{"compound": "Ag-Cu-Sn compound Ag3Cu3Sn2", "space_group": "Pm", "system": "(001) biaxial strain, ε = +1%", "method": "PBE+D3", "density of states within about 0.2 eV of the Fermi level [states/eV per atom]": 0.261}
{"compound": "zinc-blende FeO", "space_group": "F-43m", "lab value": "FeO (Fm-3m): ordered moment 4.03 μB (for Fe, for the composition Fe₀.₉₉O, at 8 K, by neutron diffraction, on a powder)", "method": "LDA", "remark": "not the ground state", "density of states within about 0.2 eV of the Fermi level [states/eV per atom]": 0.845, "mean Fermi velocity [10⁵ m/s]": 1.740, "spin polarisation near the Fermi level [%]": -93.63, "largest spin moment on one atom [μB]": 3.646}